Computed values

Ba2PdTeO6 [#87] by G0W0 with the Bethe-Salpeter equation (from r2SCAN) => lowest direct exciton energy (G0W0+BSE) 1.48 eV, Eb (lowest singlet exciton, G0W0 QP levels) 0.72 eV
W2Be2C3 [#194] by DFT (r2SCAN) => V/N 8.8 Å^3/atom
Fe2Co3Sb [#164] by DFT (r2SCAN) => site magnetic moment (max.) 3.19 Bohr magnetons, saturation magnetic polarisation Js 1.72 T, absolute DOS spin polarization at EF 61 %, energy of the lowest non-ferromagnetic order relative to the ferromagnetic state 34 meV per magnetic atom
LaAlO3 [P-1] by r2SCANh => magnetic moment 0.00 μB per atom
AsTeF [#129] by r2SCAN+rVV10 => V/N 24.1 Å^3/atom
Mg4HfPd15 [#123] by PBEsol+DMFT at 600 K with a fixed double counting, paramagnetic => Eg (DMFT, paramagnetic) 0.0 eV, DMFT mass renormalization 1.04, DMFT Sommerfeld coefficient per mole of formula units 25.9 mJ/(mol K²), largest equal-time local moment ⟨m_z²⟩^(1/2) from dynamical mean-field theory (DMFT) 0.72 Bohr magnetons, largest long-time local moment (z component, paramagnetic DMFT) 0.05 Bohr magnetons
LiSbN2 [#166] by DFT (r2SCAN) => V/N 11.1 Å^3/atom
TaNb3Be4B4 [#25], (112) surface plane by DFT (r2SCAN) => surface energy 3.39 J/m^2
NiBTe3 [Pnnm] by r2SCAN+rVV10 => V/N 21.5 Å^3/atom
β-Sn by r2SCAN+rVV10 => mass density 7.27 g/cm^3, E_coh 3.39 eV atom⁻¹, N(EF) 0.429 per eV per atom; vs measured: density = 7.265 g/cm³ (white), cohesive energy = 3.14 eV per atom (0 K)
HgSnS [#11] by HSE06 with spin-orbit coupling => SOC-induced band gap narrowing (HSE06) 0.00 eV
Tm5OsTe4 [I4/m] by r2SCAN+rVV10 (remark: 4f levels left out) => calculated band gap 0.00 eV
VAs2O4 [P42/mbc] by r2SCAN+U => V/N 14.4 Å^3/atom
Cu6Ni2Al3GeS12 [#82], double counting: fixed, bands: pbesol, kelvin: 600 by PBEsol+DMFT at 600 K with a fixed double counting, paramagnetic => Eg (DMFT, paramagnetic) 0.0 eV, DMFT mass renormalization 1.51, DMFT Sommerfeld coefficient per mole of formula units 77.4 mJ/(mol K²), largest long-time local moment (z component, paramagnetic DMFT) 0.66 Bohr magnetons, largest equal-time local moment ⟨m_z²⟩^(1/2) from dynamical mean-field theory (DMFT) 1.13 Bohr magnetons
CuMnVO4 [Pnma], (010) surface by r2SCAN+U+rVV10 => surface energy 0.66 J/m^2
PbSnI3 [#164] by HSE06 with spin-orbit coupling => minimum direct gap minus fundamental gap from HSE06 with spin-orbit coupling 0.00 eV, SOC-induced band gap narrowing (HSE06) 0.28 eV, band gap calculated using HSE06 without spin–orbit coupling 0.49 eV
Fe4O5 [#5] by r2SCAN+U => site magnetic moment (max.) 3.77 Bohr magnetons, saturation magnetic polarisation Js 0.00 T, energy of the lowest non-ferromagnetic order relative to the ferromagnetic state -171 meV per magnetic atom
CaAg2S2 [#141] by DFT (r2SCAN) => mass density 4.92 g/cm^3, energy relative to competing phases 49 meV atom⁻¹, E_coh 3.76 eV atom⁻¹
Ta7BiP [#59] by r2SCAN+rVV10 => V/N 18.9 Å^3/atom
La2SiO4 [P-1] by DFT (r2SCAN) => mass density 5.35 g/cm^3, energy relative to competing phases 55 meV atom⁻¹
Y2TiN2 [#139] by DFT (r2SCAN) => mass density 5.37 g/cm^3, energy relative to competing phases 68 meV atom⁻¹, E_coh 6.04 eV atom⁻¹, N(EF) 0.45 per eV per atom
BiSc2O5 [#14] by r2SCAN+rVV10 => formation energy -2.86 eV atom⁻¹
CaMo2O4 [#227] by r2SCAN+U => magnetic moment 0.00 μB per atom
K2LiTa3O9 [Pbam] by DFT (r2SCAN) => V/N 12.6 Å^3/atom
CrTi2O7 [#147] by r2SCAN+rVV10 => formation energy -2.66 eV atom⁻¹
BeAl2O4 [#227] by DFT (r2SCAN) => compression modulus 226 GPa; vs measured: BeAl2O4 (olivine, Pnma): bulk modulus = 242 GPa (single crystal, 300 K, isothermal, K' fixed at 4, natural sample, high-pressure X-ray diffraction)
TbFeC [#131] by DFT (r2SCAN) (remark: 4f moments left out) => magnetic moment 0.00 μB per atom
La2FeGe4 [#38], double counting: fixed, kelvin: 600 by PBEsol+DMFT at 600 K with a fixed double counting => magnetic-ion contribution to the states at the poorer edge of the DMFT gap (0 if there is no gap or a wide band sets it) 0.00 %
Na2MgPb [#194] by HSE06 with spin-orbit coupling => HSE06+SOC band gap 0.00 eV, signed inversion gap at the HSE06 level (positive if normal, negative if inverted) -0.84 eV
MnFeO2(OH) [#11] by r2SCAN+U+rVV10 => mass density 4.47 g/cm^3, energy relative to competing phases 61 meV atom⁻¹
rock-salt RbCl [#225], NSP calculation by DFT (r2SCAN) => formation energy -2.23 eV atom⁻¹; vs measured: RbCl (Fm-3m): formation enthalpy = -436 kJ/mol (298 K, thermochemical tables)
MoCo3Ni3 [P21/m] by DFT (r2SCAN) (remark: the magnetic order is undecided) => magnetic moment 0.79 μB per atom